Calculated properties

1. CaMg2LaAg4 [R-3m], neutral Ca vacancy, pure-element reservoirs, 32-atom supercell: r2SCAN ΔEf 1.3 eV
2. LaZrSbO6 [P312], N substituting for O, 5.56% N: HSE06 calculated maximum gap around the Fermi energy 2.695 eV, calculated E_LUMO − E_HOMO 2.695 eV, net spin magnetization integrated over the cell 1 Bohr magnetons, largest on-site spin moment 0.723 Bohr magnetons
3. 2H-TaS2 [P63/mmc], Bi substituting for Ta, 5.56% Bi: mBEEF (remark: doubtful: the cells may differ in a second way, such as a distortion that only some of them made, so their differences needn't come from the stated change) density of states N(E) averaged over approximately EF ± 0.4 eV 0.501 states/eV per atom
4. SrLa2Ag [P4mm], Ba on the Sr site, sublattice concentration 1/8: LDA density of states N(E) averaged over approximately EF ± 0.4 eV 1.250 states/eV per atom
5. Zr2TaC2N [P3m1]: PBEsol density of states N(E) averaged over approximately EF ± 0.4 eV 0.283 states/eV per atom
6. diamond-cubic Ge [Fd-3m], substitutional Zn, sublattice concentration 1/54: r2SCAN (remark: doubtful) substitution energy 0.8 eV
7. Li2CoSnS4 [Pc], neutral S vacancy (site 1 of 4), 32-atom cell: PBEsol net spin magnetization integrated over the cell 12 Bohr magnetons, largest on-site spin moment 2.140 Bohr magnetons
8. LiNO3 [C2/c], F on the O site, sublattice concentration 1/18: r2SCAN substitution energy -0.1 eV
9. K2HgTe2 [Ibam], Se substituting for Te, 1 in 12: PBE0 calculated maximum gap around the Fermi energy 2.652 eV, calculated E_LUMO − E_HOMO 2.652 eV
10. wolframite-type NiMoO4 [P2/c], Te substituting for Mo, 1 in 4: HISS (remark: not the ground state) calculated maximum gap around the Fermi energy 3.506 eV, calculated E_LUMO − E_HOMO 3.506 eV, net spin magnetization integrated over the cell 8 Bohr magnetons, largest on-site spin moment 1.768 Bohr magnetons [experiment: undoped NiMoO4 (P2/c): band gap 1.7 eV (polycrystal, 295 K, optical reflectance edge)]
11. WCr2 [P63/mmc], (10-10) face, 4.1 Å thick film: HISS work function 4.9 eV
12. Cu2GeS2Se [Imm2]: WC density of states N(E) averaged over approximately EF ± 0.4 eV 0.096 states/eV per atom
13. Ca2RhZn3, (10-10)-oriented film, approximately 9 Å thick, indexed in the unit cell of the ordered structure: r2SCAN density of states N(E) averaged over approximately EF ± 0.2 eV 0.516 states/eV per atom
14. VSnS4 [P21/c]: PBEsol+SOC density of states N(E) averaged over approximately EF ± 0.4 eV 0.497 states/eV per atom, largest on-site spin moment 1.223 Bohr magnetons, maximum absolute local orbital moment 0.021 Bohr magnetons
15. Hf3Zr3GaSb2 [P-62m], (10-10) surface, 19.5 Å film: PBEsol work function 3.8 eV
16. La5InTe4 [I4/m]: HSE06 density of states N(E) averaged over approximately EF ± 0.4 eV 0.379 states/eV per atom